First-principles data

crystal, symmetry, theory, cell volume per atom [Å^3/atom], observed
GeSb2Se2Te2, "Cm, monoclinic", rVV10, 30.0, -
S3SeSnTa, "Pm, monoclinic", rev-vdW-DF2, 23.1, -
BiLi2O6V, "R3, rhombohedral", revPBE, 12.1, -
La2MgO6Ti, "R-3, rhombohedral", DFT-PBEsol, 12.0, La2MgO6Ti (P21/c): volume 12.10 Å³/atom (diffraction)
hexagonal-diamond Ge, "P63/mmc, hexagonal", DFT-PBE, 23.9, Ge (Fd-3m): volume 22.63 Å³/atom (diffraction)
PtCu5, C2/m, DFT-PBE, 12.7, -
GaAlN2, Cm, DFT-PBE, 11.2, -
Cu3Ga, "P63/mmc, hexagonal", DFT-PBE, 12.6, -
Cd2Mg4O7Zn, "Cm, monoclinic", DFT-r2SCAN, 10.6, -
As3Ga5Sb2, "Cm, monoclinic", PET-MAD-S 1.6 (machine-learned potential), 25.1, -
Ga3O6Sc, "R3, rhombohedral", MACE-MPA-0 (machine-learned potential), 10.5, -
KSb, "P21/c, monoclinic", DFT-PBE, 39.8, volume 37.39 Å³/atom (diffraction)
BiInSe2Te, "R3m, rhombohedral", optB86b-vdW, 29.3, -
GeSb2Se4, "R3m, rhombohedral", rev-vdW-DF2, 26.0, -
rock-salt AgCl, "Fm-3m, cubic", PET-OMAD-S+D3(BJ) (machine-learned potential), 19.3, volume 21.33 Å³/atom (diffraction)
rock-salt ScN, Fm-3m, DFT-PBE, 11.5, volume 11.46 Å³/atom (diffraction)
InGa4Al3Sb8, Pm, DFT-PBEsol, 29.5, -
IrRuSi2, "P4/mmm, tetragonal", DFT-r2SCAN, 12.8, -
MgTi, "Pm-3m, cubic", DFT-PBEsol, 18.4, -
beta-O7Si2Y2, "C2/m, monoclinic", DFT-PBEsol, 13.0, "volume 12.91 Å³/atom (100 K, diffraction)"
SnGe3S6Se2, P1, r²SCAN+D3(BJ), 25.4, -
Al10As2P3Sb5, "Pm, monoclinic", AM05, 25.2, -
SSb2SeTe, "P21/m, monoclinic", PBE+D3(BJ), 27.6, -
Sn3Si, P3m1, GFN1-xTB (tight binding), 30.7, -